{"compound": "Ga5NP4(100) surface", "space_group": "No. 44", "system": "d_slab = 7.4 Å", "method": "r²SCAN", "γ_surf [J m⁻²]": 0.83}
{"compound": "W2Mo2STe7", "space_group": "P3m1", "system": "neutral Te vacancy (site 5 of 7), 36-atom cell, from the pure elements", "method": "SOGGA", "remark": "doubtful: it includes the strain energy of another functional's geometry", "formation enthalpy [eV]": 2.31}
{"compound": "VPd3", "space_group": "Pm-3m", "method": "GGA-PBEsol", "net magnetic moment μ [Bohr magnetons per atom]": 0.30}
{"compound": "LaRh2NiGa4(10-10) surface", "space_group": "No. 166", "system": "d_slab = 3.6 Å", "method": "r²SCAN+rVV10", "workfunction [eV]": 3.96}
{"compound": "Co2B", "space_group": "I4/mcm", "system": "In substituting for Co, 1 in 16", "method": "HSE06", "remark": "doubtful: the cell isn't fully relaxed", "DOS within ~0.4 eV of EF [states/eV per atom]": 0.212, "spin polarization near the Fermi level [%]": 0.27, "net magnetic moment of the simulation cell (spin only) [Bohr magnetons]": 24, "max. atomic spin moment ms [Bohr magnetons]": 2.042}
{"compound": "In3Ga2As2Sb3(11-20) surface", "space_group": "No. 160", "system": "d_slab = 8.8 Å", "method": "HISS", "remark": "doubtful: it includes the strain energy of another functional's geometry", "γ_surf [J m⁻²]": 0.54}
{"compound": "6R-TaS2", "system": "Fe_{Ta} center (site 1 of 2), sublattice concentration 1/8", "method": "rVV10", "ΔE_sub [eV]": 1.79}
{"compound": "GaS", "space_group": "R-3m", "system": "Al substituting for Ga, 25% Al", "method": "optB86b-vdW", "theoretical largest gap near EF [eV]": 1.629, "theoretical energy gap between occupied and unoccupied states [eV]": 1.629, "experimental value": "GaS (3-layer polytype, R-3m): band gap = 2.55 eV (film, room-temperature photoluminescence)"}
{"compound": "Ruddlesden-Popper Rb3Cd2Cl7(100) surface", "system": "d_slab = 7.8 Å", "method": "r²SCAN", "IP [eV]": 6.36}
{"compound": "Ga6AsSb5", "space_group": "No. 5", "method": "HSE06", "remark": "doubtful", "theoretical largest gap near EF [eV]": 0.815, "theoretical energy gap between occupied and unoccupied states [eV]": 0.815}
{"compound": "CdIn2Se4", "space_group": "No. 141", "system": "Sn_{In} center, sublattice concentration 1/8", "method": "r²SCAN+rVV10", "ΔE_sub [eV]": 1.06}
{"compound": "PrRu2Ge2", "space_group": "No. 139", "system": "neutral V_{Ru} center, 25-atom host supercell", "method": "GGA-PBEsol", "DOS within ~0.4 eV of EF [states/eV per atom]": 1.580, "spin polarization near the Fermi level [%]": 63.02, "net magnetic moment of the simulation cell (spin only) [Bohr magnetons]": 10.44, "max. atomic spin moment ms [Bohr magnetons]": 2.044}
{"compound": "Ba3Ni2RuIr3As6", "space_group": "No. 22", "method": "PBEsol+DMFT", "max. long-lived d moment (PM state) [Bohr magnetons]": 0.134, "max. instantaneous d moment [Bohr magnetons]": 1.476, "mass enhancement m*/m": 1.118}
{"compound": "Sr2Cu(010) surface", "space_group": "No. 62", "system": "d_slab = 8.6 Å", "method": "GGA-PBEsol", "theoretical band gap [eV]": 0.00}
{"compound": "Ba2H3I", "space_group": "No. 164", "system": "neutral F_{i} center, 24-atom host supercell", "method": "r²SCAN0", "theoretical energy gap between occupied and unoccupied states [eV]": 2.465, "net magnetic moment of the simulation cell (spin only) [Bohr magnetons]": 1, "max. atomic spin moment ms [Bohr magnetons]": 0.333}
{"compound": "BaPdGe3", "space_group": "No. 107", "method": "HSE12s", "DOS within ~0.2 eV of EF [states/eV per atom]": 0.332}
{"compound": "Cu4ZrS4(001) surface", "space_group": "No. 121", "system": "d_slab = 21.4 Å", "method": "MACE-MPA-0 (machine-learned potential)", "γ_surf [J m⁻²]": 0.29}
{"compound": "Mg4YCu2", "space_group": "R-3m", "system": "neutral Y vacancy, 28-atom cell, from the pure elements", "method": "GGA-PBEsol", "remark": "doubtful", "formation enthalpy [eV]": 1.63}
{"compound": "Cu3Nb2O8", "space_group": "No. 2", "system": "Mo_{Nb} center, sublattice concentration 1/4", "method": "r²SCAN", "remark": "not the ground state", "ΔE_sub [eV]": 2.38}
{"compound": "La2Rh2Pd", "space_group": "P4/mbm", "system": "(100) surface, 11.0 Å film", "method": "HISS", "remark": "doubtful: it includes the strain energy of another functional's geometry", "γ_surf [J m⁻²]": 1.01}
{"compound": "rutile CrO2", "space_group": "No. 136", "method": "GGA-PBEsol", "theoretical band gap [eV]": 0.00}
{"compound": "Ca2MgCu3As4", "space_group": "No. 115", "system": "Au_{Cu} center (4-fold site), sublattice concentration 1/12", "method": "GGA-PBEsol", "DOS within ~0.4 eV of EF [states/eV per atom]": 0.144}
{"compound": "Y4PtGa3", "space_group": "No. 8", "system": "neutral Ga_{i} center, 32-atom host supercell", "method": "HISS", "DOS within ~0.4 eV of EF [states/eV per atom]": 0.447}
{"compound": "Hf3Ti2Se9Te", "space_group": "No. 156", "system": "neutral H_{i} center, 45-atom host supercell", "method": "SG4", "DOS within ~0.4 eV of EF [states/eV per atom]": 0.300}
{"compound": "Sr2InGa3S8", "space_group": "No. 16", "method": "GGA-PBEsol", "CBM effective mass [m0]": 0.52}
{"compound": "Hg5O4Br2", "space_group": "No. 72", "method": "HSE12+SOC", "theoretical largest gap near EF [eV]": 1.599, "theoretical energy gap between occupied and unoccupied states [eV]": 1.599}
{"compound": "chalcopyrite-type AgFeS2", "system": "Pb_{Ag} center, sublattice concentration 1/16", "method": "r²SCAN", "remark": "doubtful: the moment doesn't fit the electron count, so bands are partly filled on this k-mesh", "net magnetic moment of the simulation cell (spin only) [Bohr magnetons]": 0.747, "max. atomic spin moment ms [Bohr magnetons]": 3.479}
{"compound": "Ni2SnTe2", "space_group": "P63/mmc", "system": "sheet, 2 layers", "method": "r²SCAN+D3(BJ)", "workfunction [eV]": 5.01}
{"compound": "AuAsTe", "space_group": "Pnma", "system": "(010) surface, 9.0 Å film", "method": "SevenNet-l3i5 (machine-learned potential)", "γ_surf [J m⁻²]": 0.08}
{"compound": "BaLaNiRuO6", "space_group": "I-4", "system": "Fe substituting for Ru, 1 in 4", "method": "r²SCAN", "theoretical largest gap near EF [eV]": 0.786, "theoretical energy gap between occupied and unoccupied states [eV]": 0.786}
{"compound": "Au4Ag3In2", "system": "(001) thin film, ~8 Å thick, indexed on the ordered crystal's axes, outermost Ag replaced by Cu", "method": "LDA", "workfunction [eV]": 4.49}
{"compound": "NiAu4Cu5", "space_group": "P4/mmm", "method": "GGA-PBEsol", "volume per atom [A^3/atom]": 13.5}